Simulation summary

HBr phase III, at 0.5 GPa
functional: HSE06+D3
remark: without LO-TO splitting
highest zone-center phonon: 2416 cm-1

TaIr4Al5 [P4/mmm, No. 123]
functional: MACE-MPA-0 (machine-learned potential)
remark: without LO-TO splitting
highest zone-center phonon: 390 cm-1

Cs2ZnTiTe4 [I-42m, No. 121]
functional: PET-OMat-S (machine-learned potential)
remark: without LO-TO splitting
highest zone-center phonon: 257 cm-1

Ca2RhPt3 [R-3m, No. 166]
functional: r²SCAN
remark: without LO-TO splitting
highest zone-center phonon: 238 cm-1

SbTeS2 [P1, No. 1], lattice parameters set to AsTeS2 values
functional: r2SCAN+D3(BJ)
remark: without LO-TO splitting
highest zone-center phonon: 344 cm-1

NiSi [P4/nmm, No. 129]
functional: DFT-LDA
remark: without LO-TO splitting
highest zone-center phonon: 424 cm-1
measured: NiSi (Pnma): highest zone-centre phonon 398 cm⁻¹ (film, Raman scattering at room temperature)

Mn3Ge [Fm-3m, No. 225]
functional: MACE-MPA-0 (machine-learned potential)
remark: without LO-TO splitting
highest zone-center phonon: 235 cm-1

Sn2ZrS3Se3 [P3m1, No. 156], at 2 GPa
functional: r2SCAN+D3(BJ)
remark: without LO-TO splitting
highest zone-center phonon: 348 cm-1

LuPt2Si2 [I4/mmm]
functional: r²SCAN
remark: without LO-TO splitting
highest zone-center phonon: 478 cm-1

fluorite-type PtIn2, applied [110]–[001] shear of +3%
functional: N12
remark: without LO-TO splitting
highest zone-center phonon: 140 cm-1

MoW3 [Immm, No. 71], +2% biaxial (010) strain at constant perpendicular cell length
functional: PET-OMat-S (machine-learned potential)
remark: without LO-TO splitting
highest zone-center phonon: 227 cm-1

CrSi [P2_13, No. 198]
functional: PET-OMAD-S (machine-learned potential)
remark: without LO-TO splitting
highest zone-center phonon: 478 cm-1

TaHf3C4 [Pm-3m]
functional: MACE-MPA-0 (machine-learned potential)
remark: without LO-TO splitting
highest zone-center phonon: 613 cm-1

rock-salt ScSe [Fm-3m, No. 225], +1.5% biaxial (110) strain at constant perpendicular cell length
functional: HSE
remark: without LO-TO splitting
highest zone-center phonon: 237 cm-1

Zr5Mo2 [I4/mmm]
functional: HSE
remark: without LO-TO splitting
highest zone-center phonon: 217 cm-1

gray As [R-3m, No. 166], -3% axial strain in the [11-20] direction
functional: DFT-LDA
remark: without LO-TO splitting
highest zone-center phonon: 235 cm-1
measured: unstrained As (R-3m): highest zone-centre phonon 255.7 cm⁻¹ (single crystal, Raman scattering at room temperature)

HfRhCuSn [F-43m, No. 216]
functional: r²SCAN
remark: without LO-TO splitting
highest zone-center phonon: 165 cm-1

SrCa2O3 [Immm, No. 71]
functional: r²SCAN
remark: without LO-TO splitting
highest zone-center phonon: 539 cm-1

HfNb2 [Cmmm, No. 65], lattice parameters set to TaNb2 values
functional: PET-MAD-S 1.6 (machine-learned potential)
remark: without LO-TO splitting
highest zone-center phonon: 202 cm-1

Pb2SSe [I-42d, No. 122]
functional: HSE
remark: without LO-TO splitting
highest zone-center phonon: 189 cm-1

BiInSb2S6 [Cm], at 2 GPa
functional: rVV10
remark: without LO-TO splitting
highest zone-center phonon: 285 cm-1

CaLa2Zn3 [P4/mmm, No. 123]
functional: HISS
remark: without LO-TO splitting
highest zone-center phonon: 164 cm-1

Sn2Pb3Se2Te3 [R3m], -2.4% uniaxial strain along [1-100]
functional: r²SCAN
remark: without LO-TO splitting
highest zone-center phonon: 144 cm-1

In4AlAs4Sb [R3m, No. 160]
functional: PET-OMat-S (machine-learned potential)
remark: without LO-TO splitting
highest zone-center phonon: 341 cm-1